First-principles data

Q: What does mBJ give for α-SnCN2H5I3 (Amm2, no. 38) (+3% uniaxial strain along [010])?
A: The harmonic mean of the directional hole effective masses is 0.142 m_0.

Q: What does PBE give for PtAu2 (Cmcm)?
A: The volume per atom is 17 Å^3/atom.

Q: What does RPBE give for rhombohedral Pt2Ni3Fe5 (R-3m, no. 166) (remark: doubtful: it includes the strain energy of another functional's geometry)?
A: The E_form is 0.0 eV atom⁻¹.

Q: What does PBE give for monoclinic GaInO3 (Cm, no. 8)?
A: The volume per atom is 13 Å^3/atom.
In the lab, GaInO3 (P63/mmc) shows a volume of 11.42 Å³/atom (diffraction).

Task: estimate the PBE+D3(BJ) result for trigonal NbPtSe2Te2 (P3m1, no. 156).
Answer: calculated VBM–CBM gap 0.0 eV

Q: What does PBEsol give for cubic SnLi2 (Fm-3m, no. 225)?
A: The lowest optical phonon frequency at Γ (imaginary shown as negative) is 282.4 cm-1.

Task: estimate the rev-vdW-DF2 result for 3R-WS2 (R3m, no. 160).
Answer: modulus of rigidity (Hill average) 42.36 GPa, E_VRH 102.7 GPa, C11 244.4 GPa, C12 54.79 GPa and C13 13.98 GPa
Experiment gives WS2 (P63/mmc) a Young's modulus of 302.4 GPa (monolayer).

Task: estimate the rigid-ion Morse (force field) result for rhombohedral TiBaO3 (+1.6% biaxial strain in the (0001) plane, other dimensions held) (remark: doubtful).
Answer: ΔE vs. the undeformed cell 8.039 meV per atom and mean biaxial stress (tension positive) 6.053 GPa

Q: What does PBEsol give for rhombohedral ZnMgSi2O6 (R3, no. 146) (+1.5% biaxial strain in the (10-10) plane, other dimensions held) (remark: doubtful)?
A: The harmonic mean of the directional hole effective masses is 2.540 m_0.

Q: What does PBE give for fluorite-type Al2Pt (Fm-3m, no. 225)?
A: The C44 is 44.86 GPa.

Q: What does PBE+D3(BJ) give for monoclinic ZrHf3Se8 (P2/m, no. 10)?
A: The calculated min. direct gap is 0.388 eV.

Q: What does PBE give for a two-dimensional crystal of Pt3Te2 (-2% biaxial strain in its plane)?
A: The work function φ is 3.7 eV.